According to DFT-HSE06, Zn4SSe2Te (I-42m) (uniaxial ε_[001] = -3%, ε_⊥ = 0) has a computed band gap of 2.41 eV.

According to evGW0@r2SCAN, gallium monoselenide (P63/mmc) (fixed GaS cell) has a computed band gap of 1.89 eV. In experiments on unstrained GaSe (P63/mmc), the band gap is 2.0 eV.

At the mBEEF level, Cd3Zn4Se7 (R3m) shows a computed band gap of 1.41 eV.

At the DFT-HSE06 level, TiMnAlGa (I4/mmm) shows a computed band gap of 0.00 eV.

At the PBEsol+D3(BJ) level, dizinc stannate (Imma) (remark: doubtful: the gap is so narrow that the bands may be crossed or inverted) shows a computed band gap of 0.06 eV.

According to DD-PBE0, hafnium(IV) silicate (P4/nbm) has a computed band gap of 6.44 eV. Measurements on HfSiO4 (amorphous) find a band gap of 6.0 eV.

At the HSE06+D3 level, Ca2AsPS6 (R3) shows a computed band gap of 3.47 eV.

According to DFT-PBEsol, PbTi2SnO6 (R3m) (remark: doubtful: the cells may differ in a second way, such as a distortion that only some of them made, so their differences needn't come from the stated change) has a computed band gap of 1.67 eV.

According to MS2, TiAuGa (F-43m) (-2.4% biaxial strain in the (001) plane) has a computed band gap of 0.58 eV.

At the DFT (LDA) level, In2Al3As3Bi2 (R3m) (fixed In2Al3As3Sb2 cell) shows a computed band gap of 0.00 eV.

According to r2SCAN0, ScRhSe (F-43m) has a computed band gap of 0.92 eV.

At the DFT-HSE06 level, Hf2RuN3 (I4/mmm) shows a computed band gap of 0.00 eV.

According to DSH, zinc-blende ZnTe (+0.75% isotropic strain within the (111) plane) has a computed band gap of 2.35 eV. As measured, unstrained ZnTe (sphalerite, F-43m) has a band gap of 2.25 eV (at Γ).

At the GW (G0W0 from r2SCAN) level, In3Ga5P2As6 (R3m) (+3.6% shear strain between [1-100] and [0001]) shows a computed band gap of 0.76 eV.

According to QSGW, KTlS (P3m1) has a computed band gap of 3.02 eV.

At the DFT-HSE06 level, SnGeSe2 (Cm) shows a computed band gap of 1.44 eV.

According to HSEsol, SnGe3Si6 (Imm2) has a computed band gap of 0.58 eV.

At the DFT-PBEsol level, Sr2YScNi4Zn2 (C222) shows a computed band gap of 0.00 eV.

At the B1WC level, Ga3NP2 (Imm2) (+1.6% isotropic strain within the (001) plane) shows a computed band gap of 1.22 eV.

At the DFT (LDA) level, SrMn2Bi2 (P-3m1) (remark: not the ground state) shows a computed band gap of 0.00 eV.

According to DFT-PBEsol, YIn4GaN6 (C2/m) (fixed ScIn4GaN6 cell) has a computed band gap of 0.39 eV.

According to MS-B86bl, Cd2Hg5Te7 (R3m) has a computed band gap of 0.00 eV.

At the PBEsol+U+SOC level, Pb2HgZnTe4 (Pmm2) shows a computed band gap of 0.00 eV.

According to AM05, InAl3N2As2 (P3m1) (+1% isotropic strain within the (11-20) plane) has a computed band gap of 0.00 eV.

At the DFT (LDA) level, CsKLi4LaAcAs4 (Cm) shows a computed band gap of 1.00 eV.

According to HISS, Hf3Al2B4 (R32) (+0.8% strain applied along the [1-100] axis) has a computed band gap of 0.00 eV.

According to r2SCAN+rVV10, TaNiCuZn (F-43m) has a computed band gap of 0.00 eV.

At the DFT-HSE06 level, NbWAl (I4mm) shows a computed band gap of 0.00 eV.

According to r2SCANh, YInSb2S8 (C2/m) has a computed band gap of 1.08 eV.

At the DFT-HSE06 level, YRh2Sn (I4/mmm) (+1.5% [110]/[001] shear strain) shows a computed band gap of 0.00 eV.

According to AM05, Cs2AgCl7 (I4/mmm) (+0.8% strain applied along the [001] axis) has a computed band gap of 0.93 eV.

According to DD-r2SCANH+SOC, PbCd3TeSSe2 (Cm) has a computed band gap of 2.15 eV.